Q: What does GW (G0W0@HSE06) give for a neutral Se-on-S antisite in PbSn2S2Se [P21] (24-atom cell) (remark: doubtful)?
A: The calculated widest DOS gap near the Fermi level EF is 0.275 eV and the calculated E_gap (HOMO-LUMO) is 0.275 eV.

Task: estimate the HSEsol result for Al2Ga3ScN6 [#115].
Answer: calculated widest DOS gap near the Fermi level EF 3.591 eV and calculated E_gap (HOMO-LUMO) 3.591 eV

Task: estimate the DFT-LDA result for a Sb-for-Zn substitution (SbZn) in SnZn4GeO8 [#119] (on 1 of 8 sublattice sites).
Answer: calculated widest DOS gap near the Fermi level EF 0.409 eV and calculated E_gap (HOMO-LUMO) 0.000 eV

Task: estimate the HSE result for a Si-for-P substitution (SiP) (site 2 of 2) in In6NP4As [#146] (on 1 of 8 sublattice sites).
Answer: calculated widest DOS gap near the Fermi level EF 0.418 eV and calculated E_gap (HOMO-LUMO) 0.000 eV

Measurements on Ga0.75Al0.25As (alloy, F-43m) find a band gap of 1.81 eV (film, 300 K, direct, reflectivity).
Task: estimate the r²SCAN result for a Te-for-As substitution (TeAs) (site 6 of 8) in AlGa3As4 [#156] (on 1 of 24 sublattice sites).
Answer: calculated widest DOS gap near the Fermi level EF 0.866 eV and calculated E_gap (HOMO-LUMO) 0.000 eV

In the lab, undoped CuCNS (P63mc) shows a band gap of 3.6 eV.
Q: What does HSE give for a Fe-for-Cu substitution (FeCu) in CuCNS [#186] (on 1 of 8 sublattice sites)?
A: The calculated widest DOS gap near the Fermi level EF is 2.379 eV, the calculated E_gap (HOMO-LUMO) is 2.379 eV, the net μ_spin per cell is 3 μB and the largest on-site spin moment is 2.698 μB.

Experiment gives GeBi2Te4 (R-3m) a band gap of 0.2 eV (0 K).
Task: estimate the ωB97X result for GeBi2Te4 [#166].
Answer: calculated widest DOS gap near the Fermi level EF 4.638 eV and calculated E_gap (HOMO-LUMO) 4.638 eV

Q: What does MS-PBEl give for a N-for-O substitution (NO) (site 1 of 4) in ZnMg7O8 [#47] (on 1 of 16 sublattice sites) (remark: doubtful)?
A: The calculated widest DOS gap near the Fermi level EF is 2.689 eV and the calculated E_gap (HOMO-LUMO) is 0.512 eV.

Q: What does HSE give for O substituting for S (site 2 of 3) in LaS2 [Pnma] (1 in 32)?
A: The calculated widest DOS gap near the Fermi level EF is 1.286 eV and the calculated E_gap (HOMO-LUMO) is 1.286 eV.

Q: What does HSE give for a Co-for-Zn substitution (CoZn) in MnZnCa3O6 [#167] (on 1 of 4 sublattice sites) (remark: not the ground state; doubtful)?
A: The calculated widest DOS gap near the Fermi level EF is 3.430 eV.

Q: What does HSE give for neutral antisite Fr on the Tl sublattice (FrTl) in TlFr4F5 [#79] (supercell of 40 atoms)?
A: The calculated widest DOS gap near the Fermi level EF is 5.752 eV and the calculated E_gap (HOMO-LUMO) is 5.752 eV.

Q: What does HSE give for a Ca-for-Ba substitution (CaBa) (14-fold site) in BaGe2P2 [#105] (on 1 of 8 sublattice sites)?
A: The calculated widest DOS gap near the Fermi level EF is 1.185 eV and the calculated E_gap (HOMO-LUMO) is 1.185 eV.

Q: What does DD-RSH-CAM give for neutral antisite Ga on the In sublattice (GaIn) (site 1 of 2) in Al3GaIn2Sb6 [#6] (supercell of 24 atoms)?
A: The calculated widest DOS gap near the Fermi level EF is 0.939 eV and the calculated E_gap (HOMO-LUMO) is 0.939 eV.

Q: What does HISS give for a neutral Cd vacancy (VCd) in Hg5Cd2Te7 [#119] (supercell of 28 atoms) (remark: doubtful: the moment doesn't fit the electron count, so bands are partly filled on this k-mesh)?
A: The calculated widest DOS gap near the Fermi level EF is 0.385 eV, the calculated E_gap (HOMO-LUMO) is 0.000 eV, the net μ_spin per cell is 0.750 μB and the largest on-site spin moment is 0.229 μB.

Q: What does GGA-PBEsol give for Ni substituting for Mn in Li2MnBr5 [Cm] (1 in 4)?
A: The calculated widest DOS gap near the Fermi level EF is 0.446 eV and the calculated E_gap (HOMO-LUMO) is 0.446 eV.

Q: What does GGA-PBEsol give for Zn2HgS2Se [#156]?
A: The calculated widest DOS gap near the Fermi level EF is 0.535 eV and the calculated E_gap (HOMO-LUMO) is 0.535 eV.